Calculated properties

When tetragonal strontium palladium silicide SrPdSi3 (#107) is calculated with HSE06, the calculated band gap is 0.00 eV. When Ag4ZrTe3S (Cm) (on the lattice of Ag4TiTe3S) is calculated with PBEsol, the calculated band gap is 1.34 eV. When orthorhombic Zn3BeSeTeS2 (#25) is calculated with r²SCAN, the calculated band gap is 1.60 eV. When tetragonal magnesium zinc oxide MgZn4O5 (#139) is calculated with HSE06, the calculated band gap is 3.03 eV. In experiments on Mg0.2Zn0.8O (wurtzite, P63mc), the band gap is 3.58 eV (film, 300 K, UV-Vis transmittance and reflectance).